First-principles data

NaIrS2 (P-3m1), (10-10) surface, 6.3 Å film
functional: HSE06 hybrid DFT
calculated band gap: 1.06 eV

CaSc4Pd5, (110) thin film, about 9 Å thick (on the ordered crystal's own axes), with Ba for the outermost Ca
functional: HSE12s
calculated band gap: 0.00 eV

Li3Ca2Sc3 (Amm2)
functional: DFT-LDA
calculated band gap: 0.00 eV

SrCrF6 (R-3m), (11-20) surface, 10.7 Å film
functional: HSE06 hybrid DFT
remark: doubtful
calculated band gap: 2.35 eV

RuIr5Ga4 (P4/mmm), (101) surface, 11.2 Å film
functional: v2-sregTM
calculated band gap: 0.00 eV

Ni4Cu3 (I4/mmm), (100) surface, 3.7 Å film
functional: HSE12s
calculated band gap: 0.00 eV

BaTeI (Immm), (010)-oriented surface, 13.0 Å film
functional: HSE06 hybrid DFT
calculated band gap: 2.23 eV

Zr2Si (P-62m)
functional: r2SCAN meta-GGA
calculated band gap: 0.00 eV
experimental value: Zr2Si (tetragonal, I4/mcm): band gap 0 eV (metallic, no gap)

Y4Ga2Sn3Ge (Cm)
functional: HSEsol
calculated band gap: 0.00 eV

Fe6Al3InSi6 (P1)
functional: PBE0
calculated band gap: 1.60 eV

SrPd5Bi2, (001) film, about 12 Å thick (on the ordered crystal's own axes), with Sb for the outermost Bi
functional: HSE06 hybrid DFT
calculated band gap: 0.00 eV

wolframite-type MgMoO4 (P2/c), (001)-oriented surface, 9.8 Å film
functional: HSE06 hybrid DFT
calculated band gap: 4.65 eV
experimental value: bulk MgMoO4 (C2/m): band gap 4.97 eV (single crystal, optical absorption edge)

Sc2AsPO6 (R3m)
functional: WC
calculated band gap: 3.61 eV

La2YMn4Sn4 (Immm)
functional: r2SCAN meta-GGA
remark: not the ground state
calculated band gap: 0.00 eV

Hf2TiN (Immm), (100)-oriented surface, 11.3 Å film
functional: HSE06 hybrid DFT
calculated band gap: 0.00 eV

Lu3In5 (Cmmm)
functional: HSE12+SOC
calculated band gap: 0.00 eV

Mn2Zr2CGe2 (I4/mmm), (100) surface, 9.5 Å film
functional: HSE03
calculated band gap: 0.00 eV

YMn3Ga4O12 (Im-3)
functional: r2SCAN meta-GGA
remark: not the ground state
calculated band gap: 2.89 eV

SrAgBi (F-43m), (110)-oriented surface, 7.5 Å film
functional: GGA-PBEsol
calculated band gap: 0.40 eV

CsCl-type LuCd
functional: vdW-DF-cx
calculated band gap: 0.00 eV

CaO2 (Pna21), (100) surface, 14.0 Å film
functional: HSE06 hybrid DFT
calculated band gap: 3.81 eV

Hf2Se, (0001) thin film, about 12 Å thick, with Sn for the outermost Hf
functional: HSE06 hybrid DFT
calculated band gap: 0.00 eV

FeAl6Ge2 (P-62m), (10-10)-oriented surface, 11.7 Å film
functional: HSE12
calculated band gap: 0.00 eV

Ti2ZnGe3 (Amm2), (010) surface, 9.1 Å film
functional: HSE06 hybrid DFT
calculated band gap: 0.00 eV

Fe6Ge2P (P-62m), (10-10)-oriented surface, 10.9 Å film
functional: HSE06 hybrid DFT
calculated band gap: 0.00 eV

PdCoSb4 (P21/c)
functional: DFT-LDA
calculated band gap: 0.00 eV

Rb2NaZrOF5 (I4mm), (100)-oriented surface, 6.1 Å film
functional: HSE06 hybrid DFT
calculated band gap: 5.72 eV

NiCo2Se4 (C2/m), (010)-oriented surface, 5.3 Å film
functional: PBEsol+DMFT
calculated band gap: 0.00 eV

Fe6SiGe2 (P-62m)
functional: PBEsol+DMFT
calculated band gap: 0.00 eV

Ti6TaMoCu4 (I4/mmm)
functional: DFT-LDA
calculated band gap: 0.00 eV

CaZn2GaSi (I-4m2), (100)-oriented surface, 8.0 Å film
functional: HSE06 hybrid DFT
calculated band gap: 0.00 eV

Pt2Cu3Al2 (R3m)
functional: HSE06 hybrid DFT
calculated band gap: 0.00 eV